First-principles data

When V2Pt2S6TeSe [P1] (no spin) is calculated with r²SCAN+D3(BJ), the cell parameter a is 6.748 angstrom, the length of lattice vector b is 6.745 angstrom, the c is 6.835 angstrom, the D_calc is 6.329 g/cm³ and the average nearest-neighbour interatomic distance is 2.348 angstrom. When tantalum tungsten molybdenum nitride (Ta2WMoN4) [P3m1] (pressurized to 4 GPa) is calculated with r²SCAN, the cell parameter a is 2.873 angstrom, the c is 11.58 angstrom, the D_calc is 13.99 g/cm³, the average nearest-neighbour interatomic distance is 2.172 angstrom, the shortest bond length from Mo to its first coordination sphere is 2.185 angstrom and the first-shell Mo bond distance (max.) is 2.268 angstrom. When Cu2GeSe3 [Fdd2] (pressurized to 4 GPa) is calculated with GGA-PBEsol, the cell parameter a is 7.709 angstrom, the length of lattice vector b is 23.17 angstrom, the c is 10.88 angstrom, the D_calc is 5.971 g/cm³, the average nearest-neighbour interatomic distance is 2.340 angstrom and the shortest bond length from Se to its first coordination sphere is 2.325 angstrom. In the lab, Cu2GeSe3 (tetragonal) at ambient pressure shows a density of 5.57 g/cm³ (experimental, not X-ray). We ran r²SCAN on B2 PdAl (+1% [111] uniaxial strain) and found that its cell parameter a is 3.056 angstrom, its D_calc is 7.759 g/cm³, its average nearest-neighbour interatomic distance is 2.640 angstrom, its shortest bond length from Al to its first coordination sphere is 2.640 angstrom, its first-shell Al bond distance (max.) is 2.669 angstrom and its average lateral strain is -0.264 %. When unstrained PdAl (B2, Pm-3m) is measured, a = 3.053 Å (high-temperature phase, 560-700 C). When unstrained PdAl (cubic, Pm-3m) is measured, the density is 7.812 g/cm³ (phase stable above 1128 K, X-ray). When alpha-WC (-1.2% [1-100] uniaxial strain) is calculated with r²SCAN, the cell parameter a is 2.889 angstrom, the c is 2.840 angstrom, the D_calc is 15.72 g/cm³, the average nearest-neighbour interatomic distance is 2.189 angstrom, the shortest bond length from W to its first coordination sphere is 2.189 angstrom and the first-shell W bond distance (max.) is 2.199 angstrom. Experiment gives unstrained WC (P-6m2) a density of 15.67 g/cm³. Experiment gives unstrained WC (hP2, P-6m2) a = 2.91 Å. We ran GGA-PBEsol on intermetallic Cr2Ru3Al [P4/mmm] and found that its cell parameter a is 2.909 angstrom, its c is 9.073 angstrom, its D_calc is 9.391 g/cm³ and its average nearest-neighbour interatomic distance is 2.535 angstrom. When calcium lead chloride (Ca2PbCl6) [P-31m] ((0001) biaxial strain, ε = +1.5%) is calculated with HSE06+D3, the cell parameter a is 7.368 angstrom, the c is 5.801 angstrom, the D_calc is 3.044 g/cm³, the average nearest-neighbour interatomic distance is 2.789 angstrom, the shortest bond length from Ca to its first coordination sphere is 2.774 angstrom and the first-shell Ca bond distance (max.) is 2.774 angstrom. When Hg2Mg5S4Se3 [R3m] is calculated with r²SCAN, the cell parameter a is 4.143 angstrom, the c is 70.89 angstrom, the D_calc is 4.198 g/cm³ and the average nearest-neighbour interatomic distance is 2.511 angstrom. When C2H6O6 [P21/c] is calculated with HSE06+D3, the cell parameter a is 5.785 angstrom, the c is 11.61 angstrom, the D_calc is 1.821 g/cm³, the average nearest-neighbour interatomic distance is 1.119 angstrom, the β (conventional cell) is 105.2 degrees and the shortest bond length from O to its first coordination sphere is 1.002 angstrom. In experiments on it, a = 6.121, c = 11.89 Å (298 K, powder X-ray diffraction, on the paper's own axes). We ran r²SCAN on Ti4AlC2Se [P-6m2] and found that its cell parameter a is 3.164 angstrom, its c is 12.66 angstrom, its D_calc is 4.863 g/cm³ and its average nearest-neighbour interatomic distance is 2.292 angstrom. We ran GGA-PBEsol on intermetallic Co3Ni7 [Amm2] (+2% [100] uniaxial strain) and found that its cell parameter a is 3.542 angstrom, its length of lattice vector b is 3.453 angstrom, its c is 17.07 angstrom, its D_calc is 9.350 g/cm³, its average nearest-neighbour interatomic distance is 2.419 angstrom and its shortest bond length from Ni to its first coordination sphere is 2.411 angstrom. We ran GGA-PBEsol on iron boride (FeB) [Cmcm] (parallel spin configuration) and found that its cell parameter a is 2.840 angstrom, its length of lattice vector b is 7.399 angstrom, its c is 2.952 angstrom, its D_calc is 7.139 g/cm³ and its average nearest-neighbour interatomic distance is 1.964 angstrom. Experiment gives FeB (Cmcm) a = 2.951, b = 7.564, c = 2.953 Å (powder, X-ray diffraction, on the paper's own axes). Experiment gives FeB (Pnma) a density of 6.75 g/cm³. We ran GGA-PBEsol on intermetallic YZrCo2 [P4/mmm] and found that its cell parameter a is 3.196 angstrom, its c is 6.555 angstrom, its D_calc is 7.392 g/cm³ and its average nearest-neighbour interatomic distance is 2.737 angstrom. When ordered SnS1.5Se0.5 [P3m1] ((0001) biaxial strain, ε = +1%) is calculated with r²SCAN+D3(BJ), the cell parameter a is 3.737 angstrom, the c is 23.89 angstrom, the D_calc is 4.741 g/cm³, the average nearest-neighbour interatomic distance is 2.608 angstrom, the shortest bond length from S to its first coordination sphere is 2.590 angstrom and the first-shell S bond distance (max.) is 2.595 angstrom. When titanium telluride (Ti3Te4) [R-3] ((0001) biaxial strain, ε = -1%) is calculated with r²SCAN, the cell parameter a is 10.66 angstrom, the c is 12.17 angstrom, the D_calc is 5.437 g/cm³, the average nearest-neighbour interatomic distance is 2.710 angstrom, the shortest bond length from Te to its first coordination sphere is 2.706 angstrom and the first-shell Te bond distance (max.) is 2.888 angstrom. When C16H2Br2F10N4 [P-1] (at 4 GPa) is calculated with HSE06+D3, the cell parameter a is 4.607 angstrom, the length of lattice vector b is 8.320 angstrom, the c is 9.697 angstrom, the D_calc is 2.774 g/cm³, the average nearest-neighbour interatomic distance is 1.337 angstrom and the shortest bond length from C to its first coordination sphere is 1.076 angstrom. When C16H2Br2F10N4 (P-1) is measured, a = 4.959, b = 8.559, c = 10.259 Å (single crystal, 100 K, single-crystal X-ray diffraction, on the paper's own axes).